Task: estimate the PET-OMat-S (machine-learned potential) result for Ba4AsBr2Cl3 (space group Imm2, No. 44).
Answer: bulk modulus B0 18 GPa

Task: estimate the DFT-PBEsol result for KHI2 (space group I4/mcm, No. 140).
Answer: bulk modulus B0 11 GPa

Task: estimate the PBE0+SOC result for Zn2ZrTiO6 (space group R3, No. 146).
Answer: bulk modulus B0 200 GPa

Q: What does DFT-PBEsol give for CoCu2Sn2 (space group P-6m2)?
A: The bulk modulus B0 is 129 GPa.

Q: What does DFT-PBEsol give for TaPd2Pt (space group P4/mmm, No. 123)?
A: The bulk modulus B0 is 252 GPa.

Q: What does DFT-HSE06 give for LaAgIn5 (space group P4/mmm)?
A: The bulk modulus B0 is 53 GPa.

Q: What does DFT-HSE06 give for Mg3BeSTe3 (space group R3m, No. 160)?
A: The bulk modulus B0 is 47 GPa.

Q: What does DFT-r2SCAN give for B1 RbI?
A: The bulk modulus B0 is 11 GPa.
In experiments on RbI (Fm-3m), the bulk modulus is 11.1 GPa.

Q: What does PET-OMAD-S (machine-learned potential) give for Ba2Y2Ag2S2TeSe3 (space group Cm, No. 8)?
A: The bulk modulus B0 is 49 GPa.

Task: estimate the DFT-PBEsol result for TaCr2Mn (space group F-43m, No. 216).
Answer: bulk modulus B0 260 GPa

Q: What does PET-OMat-S (machine-learned potential) give for Mg2AgInSe4 (space group I-42m)?
A: The bulk modulus B0 is 44 GPa.

Task: estimate the SevenNet-l3i5+D3(BJ) (machine-learned potential) result for Sr4CaS5 (space group I4/mmm, No. 139).
Answer: bulk modulus B0 55 GPa

Task: estimate the DFT-PBEsol result for HfNb3PdIn (space group P1, No. 1).
Answer: bulk modulus B0 155 GPa

Task: estimate the N12 result for Li2AlCoO4 (space group P2/m, No. 10).
Answer: bulk modulus B0 161 GPa

Task: estimate the SevenNet-l3i5 (machine-learned potential) result for ScZrRh2 (space group Fm-3m, No. 225).
Answer: bulk modulus B0 155 GPa

Task: estimate the MACE-MPA-0 (machine-learned potential) result for LuZr3 (space group Pmm2, No. 25).
Answer: bulk modulus B0 81 GPa